Compound & Symmetry & System & expt. & Theory & Remark & Result \\
\hline
CsCl & P6$_3$/mmc, hexagonal & - & CsCl (Pm-3m): highest zone-centre phonon = 101 cm⁻¹ (film, far-infrared transmission) & PBEsol & without LO-TO splitting & highest zone-center phonon frequency 110 cm-1 \\
BN & P-6m2, hexagonal & under biaxial strain of +4.5% in the (0001) plane, other dimensions fixed & - & GFN1-xTB (tight binding) & - & lowest optical phonon at the zone centre (negative if imaginary) 14.80 cm⁻¹ \\
BiCuCs$_2$F$_6$ & Fm-3m, cubic & - & - & PBEsol & - & lattice constant a 8.984 Å; density 5.976 g/cm³; mean distance to the nearest neighbour 2.409 Å \\
Li$_2$N$_2$S$_3$O$_3$ & C2, monoclinic & uniaxial [100] strain of -1% & - & r2SCAN0+D4 & - & theoretical band gap 1.98 eV \\
LiCuCl2 & P3m1 & - & - & PBE & - & lowest optical phonon at the zone centre (negative if imaginary) 55.06 cm⁻¹; mean electronic relative permittivity 3.432 \\
MoWSi$_4$ & C2/m, monoclinic & sheared by +4.5% between the [001] and [010] axes & - & LDA & - & density of states within about 0.2 eV of the Fermi level 0.085 states/eV per atom; energy relative to the unstrained cell 17.66 meV/atom; shear stress 9.505 GPa \\
MgRbF$_3$ & Pm-3m, cubic & at the lattice parameters of KMgF$_3$ & - & LDA & - & Poisson's ratio (Hill average) 0.261; longitudinal speed of sound in a polycrystal 6.613 km/s; transverse speed of sound in a polycrystal 3.759 km/s; elastic Debye temperature 543.5 K \\
Al$_2$GaInSb$_4$ & P3m1, trigonal & - & - & r2SCAN & doubtful: it includes the strain energy of another functional's geometry & formation energy -0.24 eV/atom \\
tetragonal SiS2 & I-42d & -1.5% biaxial strain in the (001) plane & - & PBE+D3(BJ) & - & energy relative to the unstrained cell 0.718 meV/atom; mean in-plane stress, positive in tension -0.371 GPa \\
Cd2SSe & Cm & +3% shear strain between [100] and [010] & - & HSE06@PBE & - & theoretical band gap 1.56 eV \\
TiW$_4$ & R-3m, rhombohedral & - & - & PET-OMat-S (machine-learned potential) & - & bulk modulus 252 GPa \\
ScTaO4 & P21/c & -3.6% biaxial strain in the (001) plane & - & PBE & - & volume 11.6 Å³/atom \\